Computed values

According to BKS (force field), orthorhombic tridymite (SiO2) (C222_1) (+0.8% uniaxial strain along [100]) has a frequency of the lowest Γ-point optical mode (negative values denote imaginary frequencies) of 35.84 cm⁻¹. At the PET-OMAD-S (machine-learned potential) level, an isolated sheet of Sb2STe2 (-2.4% biaxial strain in its plane) shows a strain energy Es of 5.466 meV atom⁻¹ and a mean normal membrane stress (tension positive) of -1.324 N/m. According to r2SCAN meta-GGA, Rb2TeBrF6 (Fm-3m) has an average volume per atom of 24 Å3/atom. According to PET-OMat-S (machine-learned potential), CaTiB4C4 (P4/m) (-3% biaxial strain in the (001) plane) has a strain energy Es of 41.64 meV atom⁻¹ and an average in-plane normal stress (+ tensile, − compressive) of -24.96 GPa. At the PET-OMAD-S (machine-learned potential) level, ScAlN2 (P3m1) (+3% biaxial strain in the (0001) plane, other dimensions held) shows a strain energy Es of 25.09 meV atom⁻¹ and an average in-plane normal stress (+ tensile, − compressive) of 10.16 GPa. In experiments on Si3N4 (Fd-3m), the band gap is 4.8 eV (c (cubic)). At the PBE0@PBE level, spinel Si3N4 shows a theoretical electronic band gap of 5.4 eV. At the MACE-MPA-0 (machine-learned potential) level, CaScSi (P4/nmm) shows an average volume per atom of 24 Å3/atom. At the DFT (PBE) level, PtNiAlAs (Pmn2_1) (+1.5% biaxial strain in the (001) plane, other dimensions held) shows a theoretical electronic band gap of 0.0 eV. At the SevenNet-0 (machine-learned potential) level, TiSiC2 (P3m1) shows a Voigt–Reuss–Hill shear modulus of 51.45 GPa, an isotropic Young's modulus in the Voigt–Reuss–Hill (VRH) scheme of 143.0 GPa, a stiffness matrix element C11 of 313.4 GPa, a stiffness matrix element C12 of 158.4 GPa, a stiffness matrix element C13 of 164.8 GPa and a stiffness matrix element C33 of 350.6 GPa. According to CHGNet 0.3.0 (machine-learned potential), ordered In0.5Al0.5N (P3m1) has a B0 of 163 GPa. According to PET-OMat-S (machine-learned potential), ordered Sn0.25Si0.75 (P-4m2) (remark: without LO-TO splitting) has an ω_max(Γ) of 446 cm⁻¹. At the DFT (PBE) level, ordered Ge0.5Si0.5S2 (I-4) (+1% biaxial strain in the (001) plane) shows a theoretical electronic band gap of 2.4 eV. According to DFT-LDA, ordered Ti0.5Hf0.5O2 (F-43m) has an average volume per atom of 26 Å3/atom. According to r2SCAN meta-GGA, ThZn2 (P6/mmm) has a frequency of the lowest Γ-point optical mode (negative values denote imaginary frequencies) of 111.4 cm⁻¹. In experiments on AuMg (Pm-3m), the volume is 17.31 Å³/atom (diffraction). At the DFT (PBE) level, AuMg (P63/mmc) shows an average volume per atom of 21 Å3/atom. At the DFT (PBE) level, CsLaS2 (R-3m) (+4.5% shear strain between [0001] and [1-100]) shows a theoretical minimum direct band gap of 2.638 eV. According to DFT (PBE), Pb2OF5 (C2/m) (remark: doubtful) has a frequency of the lowest Γ-point optical mode (negative values denote imaginary frequencies) of 27.86 cm⁻¹. Experimentally, Mg0.5Zn0.5O (alloy, P63mc) has a band gap of 4.5 eV (film). According to HSE06@PBE, ordered Mg0.5Zn0.5O (P3m1) (+3% biaxial strain in the (0001) plane, other dimensions held) has a theoretical minimum direct band gap of 3.388 eV. At the SevenNet-0 (machine-learned potential) level, ZnAl2O4 (Fd-3m) (on the lattice of ZnGa2O4) shows a longitudinal sound velocity vl (polycrystalline) of 7.570 km/s, a polycrystalline transverse sound velocity of 4.339 km/s and a Debye temperature ΘD from the average sound velocity of 649.0 K. According to SevenNet-0 (machine-learned potential), HfZrSnO6 (P3m1) has a B0 of 211 GPa. In the lab, LaAlO3 (Pm-3m) shows a volume of 11.08 Å³/atom (diffraction). According to DFT (PBEsol), LaAlO3 (R3m) has an average volume per atom of 13 Å3/atom. At the WC level, Sc2InAlN4 (P2/m) (remark: doubtful: it includes the strain energy of another functional's geometry) shows a formation energy from the elements of -1.4 eV/atom. According to AM05, Hf3Zr2CN4 (R3m) (on the lattice of Hf3Ti2CN4) has a theoretical electronic band gap of 0.0 eV. According to r2SCAN meta-GGA, ordered W0.75Mo0.25O3 (Cm) (+2.4% uniaxial strain along [100], other dimensions held) has an average nearest-neighbor distance ⟨dNN⟩ of 1.788 Å, a minimum first-shell distance around Mo of 1.735 Å and a longest center-to-vertex distance in the Mo coordination polyhedron of 1.777 Å.